[GGA-PBEsol] trigonal CsPbAlCl6 (P312, no. 149): bulk modulus = 15 GPa
[PET-OMAD-S (machine-learned potential)] zincblende copper(I) iodide, at 2 GPa: bulk modulus = 58 GPa; vs observed: CuI (F-43m): bulk modulus 36.6 GPa (powder, high-pressure neutron diffraction)